First-principles data

DFT-PBEsol gives ZnCdMg₂Te₄ (space group P3m1) a ρ of 4.747 g/cm³, an average nearest-neighbor distance of 2.730 Å, an a-axis lattice constant of 4.488 Å, a lattice parameter c of 14.78 Å and a ⟨d⟩ from the Te site to its 4 NNs of 2.757 Å.
DFT-PBEsol predicts that Au₃IrN (space group Pm3̄m) has a density of states N(E) averaged over approximately E_F ± 0.2 eV of 0.677 states/eV per atom.
DFT-PBEsol gives Pb₃S₂Se (space group Cmmm) (remark: doubtful: the cells may differ in a second way, such as a distortion that only some of them made, so their differences needn't come from the stated change) a theoretical E_g of 0.35 eV.
rVV10 gives MgGe2Br6 (space group P-3m1) an average electron effective mass of 0.35 m_0.
r²SCAN+rVV10 gives Pb₃STe₂ (space group I4/mmm) (on the lattice of Sn3STe2) a theoretical E_g of 0.28 eV.
DFT-PBE gives cubic Ca₂Ge (+1.5% biaxial strain in the (001) plane) (remark: doubtful) a static dielectric constant of 19.9.
WC gives PtInSn (space group P-4m2) (remark: doubtful: it includes the strain energy of another functional's geometry) an E_form of -0.43 eV/atom.
DFT-PBEsol predicts that Ta₂SrCaO₆ (space group P4/mmm) has a mean atomic volume of 12.8 A^3/atom.
DFT (r2SCAN) predicts that Cu2InAlO4 (space group C2/m) (-0.5% biaxial strain in the (001) plane) has a theoretical E_g of 1.31 eV.
DFT (LDA) predicts that B2NP (space group P-3m1) (at 1 GPa) has a density of states N(E) averaged over approximately E_F ± 0.2 eV of 0.097 states/eV per atom.
PET-OMAD-S (machine-learned potential) predicts that Be₅S₄Se (space group I4̄m2) (remark: without LO-TO splitting) has an ω_max(Γ) of 643 cm⁻¹.
DFT-PBEsol gives Zn₂CuO₃ (space group R3) (at 5 GPa) (remark: doubtful) a density of states N(E) averaged over approximately E_F ± 0.4 eV of 0.464 states/eV per atom and a spin polarization P close to the Fermi level of -39.01 %.
DFT-PBE predicts that NiAs-type NiS has a mean atomic volume of 13.4 A^3/atom. In experiments on NiS (P63/mmc), the volume is 13.60 Å³/atom (diffraction).
DFT-PBEsol gives Mg3CdO4 (space group Pm-3m) (on the lattice of Mg3NiO4) an average electron effective mass of 0.31 m_0.
DFT (r2SCAN) predicts that orthorhombic PbBaO₃ (+0.5% uniaxial strain along [100]) has a mean atomic volume of 15.9 A^3/atom. Measurements on unstrained PbBaO3 (Imma) find a volume of 15.44 Å³/atom (diffraction).
DFT (r2SCAN) gives BiAlCa₂O₆ (space group Fm3̄m) (at 6 GPa) a mean atomic volume of 11.6 A^3/atom.
DFT-PBEsol predicts that ZnCdSSe (space group P3m1) (at 4 GPa) has a hole effective mass (harmonic mean over directions) of 0.267 m_0.
WC predicts that NbFeBa₂O₆ (space group Pmm2) has a density of states N(E) averaged over approximately E_F ± 0.2 eV of 0.244 states/eV per atom, a spin polarization P close to the Fermi level of -50.90 % and a largest atomic spin magnetic moment of 3.421 μB.
DFT (LDA) predicts that SnGeO₄ (space group Cmmm) (+1.2% uniaxial strain along [010]) has a theoretical smallest valence-to-conduction band gap at the same k-point of 0.873 eV.
GFN1-xTB (tight binding) gives SiGe (space group P3m1) (at 2 GPa) a mean atomic volume of 22.5 A^3/atom.
hybrid DFT (HSE06) gives AlIn₂As₂Sb (space group Imm2) (+2.4% biaxial strain in the (010) plane, other dimensions held) a theoretical E_g of 0.60 eV.
HSE06+D3(BJ) gives GeSiO4 (space group C2221) (-0.5% biaxial strain in the (010) plane) a theoretical smallest valence-to-conduction band gap at the same k-point of 6.307 eV.
HSE06@PBE predicts that Mo4SSeTe6 (space group Pm) (-0.5% uniaxial strain along [010]) has a theoretical smallest valence-to-conduction band gap at the same k-point of 1.165 eV.
rSCAN gives CrMoC2 (space group R-3m) (+2% biaxial strain in the (0001) plane) a magnetic moment of 0.50 Bohr magnetons per atom.
HSE06+D3(BJ) gives a free-standing 2D crystal of AgP₂BiS₆ a theoretical E_g of 2.96 eV.
DFT (LDA) gives TaSi₂ (space group I4/mmm) a total DOS at the Fermi energy of 0.283 states/eV per atom and a Fermi-surface average of v_F of 7.650 10⁵ m/s.
DFT-PBEsol predicts that spinel Sc₂MgS₄ (started as I41/amd) has an E_form of -1.84 eV/atom.
PBE0 gives Al₆GaP₇ (space group Cm) (-2% biaxial strain in the (010) plane) a theoretical E_g of 2.66 eV.
PBE0@PBE gives Zr₂BaSrO₆ (space group P4/mmm) (+0.75% uniaxial strain along [100]) a theoretical smallest valence-to-conduction band gap at the same k-point of 6.104 eV.
DFT (LDA) gives Fe₃SSe₂ (space group P3̄m1) (remark: doubtful: it includes the strain energy of another functional's geometry) a configurational energy (P6̄m2 ordering taken as zero) of -7.065 meV/atom.
PET-OMat-S (machine-learned potential) predicts that Li2Cr3SeO8 (space group R-3m) has a softest optical mode frequency at q = 0 (negative if unstable) of 167.3 cm⁻¹.
DFT-PBEsol predicts that W₂NbTaO₈ (space group Pm) has a theoretical E_g of 0.00 eV.